First-principles data

Calculations on CoNiSi4 [R-3m] (-1.5% uniaxial strain along [0001]) with PBEsol yield a cell parameter a of 3.783 Å, a lattice parameter c of 18.23 Å, a mass per unit volume of 5.071 g cm⁻³, a mean NN distance of 2.281 Å, a minimum first-shell coordination distance d_min of Ni of 2.320 Å and a longest Ni bond length in the first coordination shell of 2.324 Å. When unstrained Cu2ZnSnS4 (kesterite, I-4) is measured, a = 5.424, c = 10.861 Å and the density is 4.56 g/cm³. With PBEsol, we obtain for Cu2ZnSnS4 [I-4] (+0.5% uniaxial strain along [001]) a cell parameter a of 5.372 Å, a lattice parameter c of 10.82 Å, a mass per unit volume of 4.673 g cm⁻³, a mean NN distance of 2.307 Å, a minimum first-shell coordination distance d_min of S of 2.280 Å and a longest S bond length in the first coordination shell of 2.443 Å. Calculations on CoNiGeSi [Pm] (+2% biaxial strain in the (001) plane) with LDA yield a cell parameter a of 5.298 Å, a lattice parameter b of 3.268 Å, a lattice parameter c of 11.30 Å, a mass per unit volume of 7.412 g cm⁻³, a mean NN distance of 2.277 Å and a minimum first-shell coordination distance d_min of Ni of 2.245 Å. With PBEsol, we obtain for Ba2SrTi3O9 [Cmmm] a cell parameter a of 5.582 Å, a lattice parameter b of 16.72 Å, a lattice parameter c of 3.943 Å, a mass per unit volume of 5.864 g cm⁻³, a mean NN distance of 2.128 Å and a minimum first-shell coordination distance d_min of Sr of 2.732 Å. With r²SCAN, we obtain for Y2Ti2O5Se2 [I4/mmm] (at 4 GPa) a cell parameter a of 3.784 Å, a lattice parameter c of 23.39 Å, a mass per unit volume of 5.071 g cm⁻³, a mean NN distance of 2.157 Å and an avg. NN distance at the Se site (14 neighbors) of 3.143 Å. Calculations on NbMnB4 [Pmmm] with PBEsol yield a cell parameter a of 3.047 Å, a lattice parameter b of 3.165 Å, a lattice parameter c of 5.206 Å, a mass per unit volume of 6.321 g cm⁻³, a mean NN distance of 1.921 Å and a minimum first-shell coordination distance d_min of Mn of 2.316 Å. Calculations on Mg4As2O9 [P-3c1] with PBE yield a cell parameter a of 5.068 Å, a lattice parameter c of 13.71 Å, a mass per unit volume of 4.258 g cm⁻³, a mean NN distance of 1.902 Å, a minimum first-shell coordination distance d_min of Mg of 2.034 Å and a longest Mg bond length in the first coordination shell of 2.232 Å. With rev-vdW-DF2, we obtain for Sn4C3Ge [P3m1] (-1% uniaxial strain along [1-100]) a cell parameter a of 3.675 Å, a lattice parameter c of 12.87 Å, a mass per unit volume of 6.405 g cm⁻³, a mean NN distance of 2.262 Å, a minimum first-shell coordination distance d_min of C of 2.210 Å and a longest C bond length in the first coordination shell of 2.242 Å. With PBEsol, we obtain for Nb2AsP [Imm2] (+1% biaxial strain in the (100) plane) a cell parameter a of 3.327 Å, a lattice parameter b of 3.437 Å, a lattice parameter c of 11.56 Å, a mass per unit volume of 7.330 g cm⁻³, a mean NN distance of 2.548 Å and a minimum first-shell coordination distance d_min of As of 2.595 Å. Calculations on ZnC2Se2 [Pc] (+1.2% biaxial strain in the (010) plane) with PBEsol yield a cell parameter a of 5.293 Å, a lattice parameter b of 4.370 Å, a lattice parameter c of 6.923 Å, a mass per unit volume of 5.369 g cm⁻³, a mean NN distance of 1.813 Å and a minimum first-shell coordination distance d_min of Zn of 2.116 Å. Calculations on ordered WS0.75Se1.25 [Cm] (Cm order with 50% unlike pairs) with r2SCAN+D3(BJ) yield a cell parameter a of 26.30 Å, a lattice parameter b of 3.250 Å, a lattice parameter c of 5.624 Å, a mass per unit volume of 8.664 g cm⁻³, a mean NN distance of 2.455 Å and an interaxial angle β in the conventional cell of 102.0 degrees. Calculations on In2GaAlO6 [R3] (at 2.5 GPa) with PBE yield a cell parameter a of 5.240 Å, a lattice parameter c of 13.68 Å, a mass per unit volume of 6.465 g cm⁻³, a mean NN distance of 1.967 Å, a minimum first-shell coordination distance d_min of Ga of 1.957 Å and a longest Ga bond length in the first coordination shell of 2.116 Å. With PBEsol, we obtain for a nanosheet of W4S3O5 a cell parameter a of 5.857 Å, a lattice parameter b of 10.06 Å, a mean NN distance of 2.113 Å and a separation of the outermost nuclei along the surface normal of 3.381 Å. Measurements on unstrained Sr3CrN3 (P63/m) find a = 7.724, c = 5.249 Å (single crystal, single-crystal X-ray diffraction). Calculations on Sr3CrN3 [P63/m] (+2% uniaxial strain along [1-100]) with PBE yield a cell parameter a of 7.940 Å, a lattice parameter c of 5.209 Å, a mass per unit volume of 4.209 g cm⁻³, a mean NN distance of 2.127 Å, a minimum first-shell coordination distance d_min of Cr of 1.724 Å and a longest Cr bond length in the first coordination shell of 1.728 Å. With PBE, we obtain for BaBe3O4 [P-62c] a cell parameter a of 4.683 Å, a lattice parameter c of 9.274 Å, a mass per unit volume of 4.306 g cm⁻³ and a mean NN distance of 1.740 Å. With PBE, we obtain for Ta5NbC6 [Pmmm] (-3% biaxial strain in the (001) plane) a cell parameter a of 3.068 Å, a lattice parameter b of 4.348 Å, a lattice parameter c of 9.684 Å, a mass per unit volume of 13.75 g cm⁻³, a mean NN distance of 2.174 Å and a minimum first-shell coordination distance d_min of C of 2.174 Å. With PBEsol, we obtain for Ga4PAs2Sb [Cm] a cell parameter a of 13.41 Å, a lattice parameter b of 4.045 Å, a lattice parameter c of 7.005 Å, a mass per unit volume of 5.161 g cm⁻³, a mean NN distance of 2.428 Å and an interaxial angle β in the conventional cell of 100.1 degrees. Calculations on LiVNCl [P-6m2] with PBE+D3(BJ) yield a cell parameter a of 2.935 Å, a lattice parameter c of 12.12 Å, a mass per unit volume of 3.942 g cm⁻³ and a mean NN distance of 2.136 Å. Calculations on InGa2N3 [Cm] (-2% biaxial strain in the (001) plane) with PBEsol yield a cell parameter a of 11.94 Å, a lattice parameter b of 3.224 Å, a lattice parameter c of 7.988 Å, a mass per unit volume of 6.630 g cm⁻³, a mean NN distance of 1.958 Å and a minimum first-shell coordination distance d_min of In of 2.072 Å. With PBEsol, we obtain for VGe3 [Pm-3n] a cell parameter a of 5.015 Å, a mass per unit volume of 7.080 g cm⁻³, a mean NN distance of 2.581 Å, a minimum first-shell coordination distance d_min of Ge of 2.507 Å and a longest Ge bond length in the first coordination shell of 3.071 Å. With r2SCAN+D3(BJ), we obtain for TaMo3S7Te [Cm] (-0.5% biaxial strain in the (100) plane) a cell parameter a of 25.74 Å, a lattice parameter b of 3.242 Å, a lattice parameter c of 5.604 Å, a mass per unit volume of 5.973 g cm⁻³, a mean NN distance of 2.433 Å and a minimum first-shell coordination distance d_min of S of 2.391 Å. With rev-vdW-DF2, we obtain for PtP2SnSe6 [C2] a cell parameter a of 6.646 Å, a lattice parameter b of 11.56 Å, a lattice parameter c of 7.040 Å, a mass per unit volume of 5.392 g cm⁻³, a mean NN distance of 2.306 Å and an interaxial angle β in the conventional cell of 104.6 degrees. With PBEsol, we obtain for PtNiGe2 [Pmc21] (-3% uniaxial strain along [001]) a cell parameter a of 3.612 Å, a lattice parameter b of 6.030 Å, a lattice parameter c of 5.343 Å, a mass per unit volume of 11.39 g cm⁻³, a mean NN distance of 2.388 Å and a minimum first-shell coordination distance d_min of Ge of 2.366 Å. In experiments on NaInO2 (rhombohedral delafossite, R-3m) at ambient pressure, a = 3.235 Å (hexagonal setting). With PBE, we obtain for NaInO2 [R-3m] (at 10 GPa) a cell parameter a of 3.205 Å, a lattice parameter c of 15.88 Å, a mass per unit volume of 5.986 g cm⁻³, a mean NN distance of 2.235 Å, a minimum first-shell coordination distance d_min of Na of 2.364 Å and a longest Na bond length in the first coordination shell of 2.364 Å. With PBE, we obtain for Ba2OBr2 [Cmmm] a cell parameter a of 5.641 Å, a lattice parameter b of 15.03 Å, a lattice parameter c of 3.780 Å, a mass per unit volume of 4.668 g cm⁻³ and a mean NN distance of 2.957 Å. With PBEsol, we obtain for Sc2InAlN4 [Pmmm] (at 20 GPa) a cell parameter a of 3.021 Å, a lattice parameter b of 4.336 Å, a lattice parameter c of 6.115 Å, a mass per unit volume of 5.966 g cm⁻³, a mean NN distance of 2.097 Å and a minimum first-shell coordination distance d_min of Sc of 2.120 Å. Calculations on SnSi4C5 [P3m1] (+1% uniaxial strain along [0001]) with PBEsol yield a cell parameter a of 3.171 Å, a lattice parameter c of 13.20 Å, a mass per unit volume of 4.205 g cm⁻³, a mean NN distance of 1.913 Å, a minimum first-shell coordination distance d_min of C of 1.855 Å and a longest C bond length in the first coordination shell of 2.056 Å. With PBEsol, we obtain for In2Al2N3As [Cm] (+1.2% uniaxial strain along [010]) a cell parameter a of 11.28 Å, a lattice parameter b of 3.562 Å, a lattice parameter c of 6.183 Å, a mass per unit volume of 5.415 g cm⁻³, a mean NN distance of 2.029 Å and a minimum first-shell coordination distance d_min of Al of 1.876 Å. Calculations on spinel ZnIn2O4 [Fd-3m] with PBE yield a cell parameter a of 9.054 Å, a mass per unit volume of 6.426 g cm⁻³, a mean NN distance of 2.100 Å, a minimum first-shell coordination distance d_min of O of 2.057 Å and a longest O bond length in the first coordination shell of 2.209 Å. With PBE+U, we obtain for BaAs2V2O8 [R-3] a cell parameter a of 5.106 Å and a lattice parameter c of 24.34 Å. With PBE, we obtain for ordered Ge0.25Si0.75 [P3m1] (+3% biaxial strain in the (0001) plane) a cell parameter a of 4.020 Å, a lattice parameter c of 6.395 Å, a mass per unit volume of 2.911 g cm⁻³, a mean NN distance of 2.417 Å, a minimum first-shell coordination distance d_min of Ge of 2.453 Å and a longest Ge bond length in the first coordination shell of 2.458 Å. With rev-vdW-DF2, we obtain for SnGe3Se2S2 [Pm] (+3% biaxial strain in the (001) plane) a cell parameter a of 4.466 Å, a lattice parameter b of 3.989 Å, a lattice parameter c of 10.87 Å, a mass per unit volume of 4.793 g cm⁻³, a mean NN distance of 2.516 Å and a minimum first-shell coordination distance d_min of Se of 2.626 Å.